Crystal  Symmetry  System  Functional  Remark  Result  observed
Rb$_3$BiSbCl$_9$  P3m1, No. 156  -  GGA-PBE  -  hole mass (harmonic mean over directions) 1.178 m_e  -
CsLiClI  R3m  -  DFT-LDA  -  hole mass (harmonic mean over directions) 0.892 m_e  -
CaGaGeH  P3m1, No. 156  -  r²SCAN  -  hole mass (harmonic mean over directions) 0.268 m_e  -
Li$_3$SrAlTe$_4$  P$\bar{4}$3m, No. 215  -1% biaxial strain in the (001) plane  GGA-PBE  -  hole mass (harmonic mean over directions) 0.792 m_e; energy relative to the unstrained cell 1.108 meV/atom; mean in-plane stress, positive in tension -0.480 GPa  -
GeSi$_6$  R3m, No. 160  +1% biaxial strain in the (0001) plane  DFT-LDA  -  hole mass (harmonic mean over directions) 0.206 m_e; energy relative to the unstrained cell 2.700 meV/atom; mean in-plane stress, positive in tension 2.102 GPa  -
PbCdSSe  R3m, No. 160  -  revPBE+D3(BJ)  -  hole mass (harmonic mean over directions) 0.450 m_e  -
Ge$_5$SiN$_8$  I$\bar{4}$, No. 82  -  GLLB-SC  doubtful  hole mass (harmonic mean over directions) 1.574 m_e  -
Zn4SiGe3N8  P1  +1.2% uniaxial strain along [010]  GGA-PBE  -  hole mass (harmonic mean over directions) 1.189 m_e; energy relative to the unstrained cell 0.981 meV/atom; uniaxial stress, positive in tension 2.216 GPa  -
BaSrHf2O6  P4/mmm  +2% uniaxial strain parallel to [110]  GGA-PBEsol  -  hole mass (harmonic mean over directions) 1.216 m_e; energy relative to the unstrained cell 4.376 meV/atom; uniaxial stress, positive in tension 4.994 GPa  -
Mo$_2$TeS$_3$  Cm, No. 8  +3% uniaxial strain along [001]  PBE+D3(BJ)  -  hole mass (harmonic mean over directions) 0.848 m_e; energy relative to the unstrained cell 8.862 meV/atom; uniaxial stress, positive in tension 5.028 GPa  -
ZnLa$_2$O$_4$  I4/mmm, No. 139  +3.38% shear strain between [110] and [001]  GGA-PBE  -  hole mass (harmonic mean over directions) 0.678 m_e  -
LaScSe$_3$  P3m1, No. 156  -  GGA-PBE  doubtful  hole mass (harmonic mean over directions) 0.521 m_e  -
InGa$_3$O$_6$  R3, No. 146  -  GGA-PBEsol  doubtful  hole mass (harmonic mean over directions) 1.520 m_e  -
Al$_4$PAs$_3$  R3m, No. 160  on the lattice of Ga4PAs3  optB88-vdW  -  hole mass (harmonic mean over directions) 0.278 m_e  -
α-LiBO$_2$  -  -0.5% biaxial strain in the (001) plane  r²SCAN  doubtful  hole mass (harmonic mean over directions) 2.139 m_e  -
In$_2$GaP$_3$  I$\bar{4}$m2, No. 119  -3% biaxial strain in the (110) plane  rVV10  -  hole mass (harmonic mean over directions) 0.150 m_e  -
W3MoS6Se2  Imm2  +2% biaxial strain in the (010) plane, other dimensions held  PBE+D3(BJ)  -  hole mass (harmonic mean over directions) 0.673 m_e; energy relative to the unstrained cell 11.78 meV/atom; mean in-plane stress, positive in tension 5.196 GPa  -
MgCdSnGeO$_6$  R3, No. 146  -1.5% biaxial strain in the (0001) plane  GGA-PBEsol  -  hole mass (harmonic mean over directions) 1.756 m_e; energy relative to the unstrained cell 6.022 meV/atom; mean in-plane stress, positive in tension -5.731 GPa  -
PbGe$_2$SiO$_8$  C2, No. 5  +1% uniaxial strain along [100]  GGA-PBE  doubtful  hole mass (harmonic mean over directions) 4.413 m_e  -
PbAs$_2$S$_4$  Pnma, No. 62  at 8 GPa  GGA-PBE  -  hole mass (harmonic mean over directions) 0.540 m_e  -
KScTi$_2$O$_6$  Pmm2, No. 25  -  GGA-PBEsol  doubtful  hole mass (harmonic mean over directions) 2.244 m_e  -
GaTe  -  ultrathin sheet  r²SCAN  -  hole mass (harmonic mean over directions) 0.338 m_e  -
LaFeO$_3$  P3m1, No. 156  on the lattice of LaScO3  PW91+U  -  hole mass (harmonic mean over directions) 1.721 m_e; largest spin moment on one atom 4.251 μB  unstrained LaFeO3 (Pnma): ordered moment = 3.77 μB (powder, for Fe, time-of-flight neutron diffraction)
SrCaAsI  Pmm2, No. 25  +0.5% biaxial strain in the (001) plane  LAK  -  hole mass (harmonic mean over directions) 0.918 m_e  -